Computed values

| formula | symmetry | system | method | remark | calculated band gap [eV] | experimental value |
|---|---|---|---|---|---|---|
| Ta-Ir compound TaIr7 | Fm-3m | - | hybrid DFT (HSE06) | - | 0.0 | - |
| cesium sodium zinc sulfide CsNaZnS2 | C2/c | ε_[100] = +3%, uniaxial | vdW-DF2 | - | 2.5 | - |
| C52H32N6 | P-1 | pressurized to 1.5 GPa | HSE06+D3 | - | 2.3 | - |
| Lu-Ag compound LuAg4 | I4/m | - | HSE03 | - | 0.0 | - |
| α-Si3N4 | - | sheared by +1.8% between the [0001] and [11-20] axes | DD-r2SCANH | - | 7.2 | unstrained Si3N4 (P31c): optical gap 5.6 eV (powder, diffuse reflectance edge) |
| Sr5LaN4 | C2/m | -0.5% biaxial strain in the (100) plane | DFT-PBEsol | - | 0.0 | - |
| ZrGeO4 | P4/nbm | biaxial ε∥ = -1%, (001) plane | hybrid DFT (HSE06) | - | 5.4 | - |
| lead scandium bismuth oxide Pb2ScBiO6 | Fm-3m | - | hybrid DFT (HSE06) | - | 3.6 | - |
| CsCl-type CsBr | Pm-3m | - | MS0 | - | 5.4 | band gap 7.3 eV |
| barium zirconium titanium oxide Ba3ZrTi2O9 | Pmm2 | pressurized to 6 GPa | DFT-PBEsol | - | 2.2 | - |
| CeZnPO | R-3m | +0.75% biaxial strain in the (10-10) plane | DFT-PBEsol | - | 0.0 | - |
| magnesium mercury sulfide MgHg3S4 | R3m | (0001) in-plane biaxial strain of +2.4%, no out-of-plane cell relaxation | M06-SX | - | 1.0 | - |
| Cs2CAs2 | I4/mmm | - | SCAN0 | - | 2.8 | - |
| TlCaSbBr6 | P312 | - | DFT (LDA) | - | 2.4 | - |
| Ca6W2N6O | R-3 | at 9 GPa | DFT-PBEsol | - | 1.0 | - |
| aluminum bismuth selenide AlBiSe | Pnma | with the lattice vectors of AlBiTe | evGW0@PBEsol | - | 1.7 | - |
| Mo-Ir-Co compound MoIr2Co | Cmcm | - | PBEsol+DMFT | - | 0.0 | - |
| CaAsS3 | R-3 | - | r2SCAN+D3(BJ) | - | 2.4 | - |
| Ba4TiSn2RuO12 | R-3m | - | hybrid DFT (HSE06) | - | 2.3 | - |
| magnesium manganese nitride Mg2MnN3 | P-1 | ε_[001] = -1%, uniaxial | hybrid DFT (HSE06) | doubtful: the step to a band edge, which was taken from another method's bands, may not hold here | 2.1 | - |
| cadmium arsenide CdAs2 | I4_122 | biaxial ε∥ = +1.6%, (100) plane | DFT (r2SCAN) | - | 0.4 | unstrained CdAs2 (tetragonal, I4122): band gap 1.0 eV |
| Co-Ni-Cu compound CoNi4Cu3 | P2/m | biaxial ε∥ = -1%, (001) plane | HISS | - | 0.0 | - |
| calcium potassium selenide CaK2Se2 | P-3m1 | biaxial ε∥ = +1.6%, (10-10) plane | DFT (r2SCAN) | - | 2.5 | - |
| C8H9NSe | P-1 | biaxial ε∥ = +0.75%, (001) plane | MS-B86bl | - | 2.3 | - |